First-principles data

- Y4FeZn3 intermetallic [P4/mmm, No. 123]: PET-OMat-S (machine-learned potential) bulk modulus 49 GPa
- Pt5Ni2 intermetallic [I4/mmm, No. 139], +1.5% uniaxial strain along [110], other dimensions held: HSE (remark: doubtful: the cells may be in different spin or electronic states, so their differences needn't come from the stated change) electronic DOS in a window of about ±0.2 eV centered on the Fermi energy 0.543 states/eV per atom, spin polarisation near the Fermi level -45.53 %, highest spin moment of any atom 1.096 Bohr magnetons, ΔE vs. the undeformed cell -0.764 meV atom⁻¹, stress along the uniaxial loading direction (positive for tension) 2.763 GPa
- Sc2ZrNiCu2Ga3 [Ima2, No. 46]: r²SCAN heat of formation -0.59 eV per atom
- tetragonal scheelite BiVO4 [I41/a], -0.8% biaxial strain in the (001) plane: DSH calculated min. direct gap 4.108 eV
- Ge2Sb4SeTe7 [Pm, No. 6], +3.38% shear strain between [010] and [001]: LDA ΔE vs. the undeformed cell 3.296 meV atom⁻¹, shear stress component 1.032 GPa
- cobalt niobium oxide CoNb2O6 [P42/mnm, No. 136]: r²SCAN heat of formation -2.53 eV per atom
- FeGa4Al intermetallic [I4/mcm, No. 140], +2% uniaxial strain along [110]: MACE-MPA-0 (machine-learned potential) atomic volume 15.6 A^3/atom
- MnGeO2 [Cmc21, No. 36], +1% biaxial strain in the (010) plane: rev-vdW-DF2 magnetization M 0.00 μB/atom
- ZrRuCo4 intermetallic [F-43m, No. 216], +2% biaxial strain in the (001) plane: BEEF-vdW magnetization M 1.09 μB/atom
- LiCN [Pnma, No. 62], +1.2% shear strain between [001] and [010]: r²SCAN CBM effective mass 1.07 m_0
- Zr6CuSn intermetallic [Pm-3, No. 200]: AM05 electronic DOS in a window of about ±0.2 eV centered on the Fermi energy 0.689 states/eV per atom
- rutile MgF2, +2% biaxial strain in the (110) plane: GGA-PBEsol atomic volume 11.3 A^3/atom [lab value: unstrained MgF2 (P42/mnm): volume 10.73 Å³/atom (diffraction)]